Calculated properties

| Formula | Space group | Case | measured | Functional | Result |
|---|---|---|---|---|---|
| orthorhombic AgCd2InS4 | Pmn21 | - | - | DFT-r2SCAN | mean atomic volume 25.0 A^3/atom |
| hexagonal Hf5Si3N | P63/mcm | fluorine interstitial | - | DFT-r2SCAN | change in total magnetization of the cell upon insertion of one F atom 0.00 Bohr magnetons |
| orthorhombic CuPS | Pnma | - | - | DFT-HSE06 | theoretical energy band gap 0.53 eV |
| hexagonal KAs4O6(N3) | P6/mmm | - | - | r2SCAN+rVV10 | formation energy per atom -1.02 eV per atom |
| ZnGaPS | Pmm2 | - | - | r2SCAN+rVV10 | formation energy per atom -0.66 eV per atom |
| Sr2Zr7O16 | R-3 | interstitial Cl | - | r2SCAN, against HSE06's band edges | donor ionization energy 3.96 eV; acceptor level position above E_v 1.71 eV; deepest defect level measured from the nearest band edge 1.71 eV |
| Ba12Sm4Co5Al3O30 | P1 | - | - | DFT-r2SCAN | volumetric mass density 6.25 g/cc; energy relative to competing phases -4 meV per atom |
| monoclinic In2Se5 | C2/m | neutral selenium vacancy, Se-rich | - | r2SCAN+rVV10 | defect formation enthalpy ΔH_f 1.12 eV |
| GaTiTaO6 | P42nm | - | - | DFT-HSE06 | mean atomic volume 10.6 A^3/atom |
| monoclinic Mn2VO5 | C2/c | - | - | r2SCAN+rVV10 | mean atomic volume 12.0 A^3/atom |
| MgCd2Se3 | Imm2 | neutral Se vacancy | - | DFT-HSE06 | ΔM_tot per vacancy 0.00 Bohr magnetons |
| monoclinic Y2PdGa | P21/m | - | - | DFT-r2SCAN | magnetic moment per atom 0.00 μB/atom |
| Mn4FeAl5 | P4/m | - | - | DFT-r2SCAN | mean formation energy of a set of vacancies 1.77 eV |
| tetragonal RbNaSmTaO5 | P4/nmm | - | - | DFT-r2SCAN | OH adsorption free energy 0.93 eV; OER overpotential 1.25 V; ΔG_O* − ΔG_OH* 2.48 eV; abs(ΔG_O* − ΔG_OH* − 1.6 eV) 0.88 eV |
| orthorhombic NiBeP | Pnma | (011) surface plane, non-spin-polarized | - | DFT-r2SCAN | surface formation energy 0.89 J/m2 |
| rhombohedral KPrTe2 | R-3m | (10-17) surface plane | - | r2SCAN+rVV10 | surface formation energy 0.44 J/m2 |
| inverse spinel NFO | P4122 | element: O | - | r2SCAN+U | E_f(V_O) at the surface 1.70 eV |
| cubic Cd3ZnS4 | P-43m | - | - | evGW0 | theoretical energy band gap 2.76 eV |
| Sc11Ge10 | I4/mmm | - | - | DFT-PBEsol | shear modulus G 57 GPa; tensile modulus 141 GPa |
| orthorhombic lithium orthothioborate | Pnma | - | - | the study of doping limits (r2SCAN, against HSE06's band edges) | n-type doping limit (E_CBM − E_F) 1.481 eV; p-type pinning energy relative to the VBM 0.70 eV |
| o-YMO | - | - | YMnO3 (Pnma): static permittivity 20 (film, 150 nm, along b, capacitance at 100 kHz) | r2SCAN, with HSE06's ε∞ | ε_s 17.7 |
| trigonal Ti3O | P-31c | - | - | r2SCAN+rVV10 | magnetic moment per atom 0.00 μB/atom |
| cubic HfTi15N16 | Im-3m | - | - | DFT-r2SCAN | mean atomic volume 9.6 A^3/atom |
| cubic Y6In2O | Fm-3m | - | - | DFT-r2SCAN | mean atomic volume 25.4 A^3/atom |
| tetragonal Pr2NdSi2 | P4/mbm | (110) surface plane | - | DFT-r2SCAN | surface formation energy 1.10 J/m2 |
| triclinic VCd3Zn4Sn8Sb16 | P1 | - | - | r2SCAN+rVV10 | volumetric mass density 5.67 g/cc; energy relative to competing phases 48 meV per atom; energy of cohesion 2.79 eV per atom |
| monoclinic gadolinium niobate | - | - | - | DFT-r2SCAN | formation energy per atom -3.41 eV per atom |
| ErIr3B2 | P6/mmm | (11-21) surface | - | the study of adsorption in the RPA (on RPBE's orbitals and structures) | energy of on-top CO relative to the most favourable alternative site in the random-phase approximation 0.17 eV |
| monoclinic lithium cuprate | C2/m | - | Li2CuO2 (Immm): density 3.68 g/cm³ (single crystal, X-ray diffraction) | DFT-r2SCAN | volumetric mass density 3.98 g/cc; energy relative to competing phases 31 meV per atom; energy of cohesion 4.07 eV per atom |
| Y2C3 | I-43d | - | - | DFT-r2SCAN | elongation of the equilibrium crystal habit 1; degree of flatness of the equilibrium particle shape 1; weighted surface energy γ̄ (Wulff shape) 1.142 J/m2; formation energy at a particle size of 5 nm -0.270 eV per atom; particle sphericity from the Wulff construction 0.96 |
| hcp Ni | P63/mmc | (10-10) surface | Ni (Fm-3m): work function 4.9 eV (approximate value, surface cleanliness uncertain) | DFT-r2SCAN | work function 4.73 eV |
| tetragonal tetrapalladium sulfide | P-421c | - | - | DFT-r2SCAN | magnetic moment per atom 0.00 μB/atom |